stolzite (PbWO₄) | PBEsol | aggregate shear modulus: 25.4 GPa | tensile modulus (isotropic): 68.4 GPa | isotropic transverse contraction ratio: 0.347 | C11: 114 GPa | C12: 71.6 GPa | C13: 53.4 GPa
gray tin (Sn) | LAK | aggregate shear modulus: 23.2 GPa | tensile modulus (isotropic): 57.2 GPa | isotropic transverse contraction ratio: 0.233 | C11: 57.8 GPa | C12: 24.8 GPa | C13: 24.8 GPa; vs experiment: C11 = 69 GPa (cubic, single crystal), C12 = 29.3 GPa (inelastic neutron scattering); Sn (I41/amd): shear modulus = 17.2 GPa; Sn (body-centred tetragonal, I41/amd): Young's modulus = 55 GPa; Sn (tetragonal, I41/amd): Poisson's ratio = 0.33 (298 K)
IrAs₃ (iridium arsenide) [Im-3] | vdW-DF-cx | aggregate shear modulus: 88.9 GPa | tensile modulus (isotropic): 220 GPa | isotropic transverse contraction ratio: 0.239 | C11: 272 GPa | C12: 75.3 GPa | C13: 75.3 GPa
YAlO₃ (yttrium aluminum oxide) [Pnma] | PBE0 | aggregate shear modulus: 126 GPa | tensile modulus (isotropic): 314 GPa | isotropic transverse contraction ratio: 0.251 | C11: 321 GPa | C12: 140 GPa | C13: 131 GPa
La₃S₄ (lanthanum sulfide) [I-43d] | PBE+D3 | aggregate shear modulus: 35.8 GPa | tensile modulus (isotropic): 93.7 GPa | isotropic transverse contraction ratio: 0.311 | C11: 132 GPa | C12: 57.7 GPa | C13: 57.7 GPa
NaMgF₃ (sodium magnesium fluoride) [Pnma] | B3LYP | aggregate shear modulus: 44.3 GPa | tensile modulus (isotropic): 110 GPa | isotropic transverse contraction ratio: 0.248 | C11: 139 GPa | C12: 42.2 GPa | C13: 48.4 GPa; vs experiment: shear modulus = 46.7 GPa (orthorhombic perovskite, single crystal, 298 K, isotropic average)
alpha-Sr3(PO4)2 [R-3m] | HSEsol | aggregate shear modulus: 50.9 GPa | tensile modulus (isotropic): 131 GPa | isotropic transverse contraction ratio: 0.283 | C11: 163 GPa | C12: 67.9 GPa | C13: 58.3 GPa
MnV₂O₄ (manganese vanadium oxide) [Fd-3m] | r2SCAN | aggregate shear modulus: 47.1 GPa | tensile modulus (isotropic): 130 GPa | isotropic transverse contraction ratio: 0.378 | C11: 215 GPa | C12: 158 GPa | C13: 158 GPa
pyrochlore Yb₂Ti₂O₇ | HSE06 | aggregate shear modulus: 114 GPa | tensile modulus (isotropic): 289 GPa | isotropic transverse contraction ratio: 0.271 | C11: 381 GPa | C12: 126 GPa | C13: 126 GPa
hcp Er | RPBE | aggregate shear modulus: 28.3 GPa | tensile modulus (isotropic): 69.1 GPa | isotropic transverse contraction ratio: 0.221 | C11: 80.0 GPa | C12: 25.0 GPa | C13: 19.6 GPa; vs experiment: shear modulus = 28.3 GPa (hexagonal), Young's modulus = 69.9 GPa (hcp, 300 K), Poisson's ratio = 0.237 (polycrystal, 295 K), C11 = 86.34 GPa (hexagonal, single crystal, 298 K), C12 = 29.29 GPa (hcp, 300 K), C13 = 22.7 GPa (hcp, single crystal, 298 K)
Ta₄AlC₃ MAX phase | vdW-DF2 | aggregate shear modulus: 123 GPa | tensile modulus (isotropic): 310 GPa | isotropic transverse contraction ratio: 0.257 | C11: 400 GPa | C12: 121 GPa | C13: 126 GPa; vs experiment: shear modulus = 132 GPa, Young's modulus = 324 GPa (β, 413 MAX phase), Poisson's ratio = 0.23 (β)
PbBrF [P4/nmm] | PBE | aggregate shear modulus: 8.36 GPa | tensile modulus (isotropic): 20.8 GPa | isotropic transverse contraction ratio: 0.243 | C11: 60.0 GPa | C12: 24.3 GPa | C13: 11.0 GPa
NaCl-type SnTe | RPBE | aggregate shear modulus: 25.8 GPa | tensile modulus (isotropic): 62.4 GPa | isotropic transverse contraction ratio: 0.211 | C11: 101 GPa | C12: 3.4 GPa | C13: 3.4 GPa; vs experiment: shear modulus = 19.7 GPa (ultrasonic pulse echo), Young's modulus = 51.2 GPa (ultrasonic pulse echo), Poisson's ratio = 0.267 (isotropic average of measured elastic constants), C11 = 109.3 GPa (298 K), C12 = 2.1 GPa (298 K)
ReO3-type ScF₃ | HSE06+D3 | aggregate shear modulus: 44.2 GPa | tensile modulus (isotropic): 116 GPa | isotropic transverse contraction ratio: 0.307 | C11: 262 GPa | C12: 18.8 GPa | C13: 18.8 GPa
ferroelectric LiNbO3 [R3c] | HSEsol | aggregate shear modulus: 73.6 GPa | tensile modulus (isotropic): 184 GPa | isotropic transverse contraction ratio: 0.251 | C11: 219 GPa | C12: 63.1 GPa | C13: 74.0 GPa; vs experiment: shear modulus = 68 GPa, Young's modulus = 170 GPa, Poisson's ratio = 0.258 (trigonal, single crystal, 293 K, Hill average of single-crystal constants, adiabatic, resonance), C11 = 203 GPa (single crystal, constant field), C12 = 53 GPa (single crystal, constant field), C13 = 75 GPa (trigonal, single crystal, 293 K, ultrasonic)
hexagonal close-packed Ti | B3LYP | aggregate shear modulus: 70.5 GPa | tensile modulus (isotropic): 177 GPa | isotropic transverse contraction ratio: 0.257 | C11: 217 GPa | C12: 70.0 GPa | C13: 77.5 GPa; vs experiment: shear modulus = 45 GPa (298 K, annealed), Young's modulus = 120 GPa (hcp), Poisson's ratio = 0.34 (>99% purity), C11 = 160 GPa (α (hcp), single crystal, 298 K), C12 = 92 GPa (hcp alpha, single crystal, ultrasonic), C13 = 69 GPa (hcp alpha, single crystal, ultrasonic)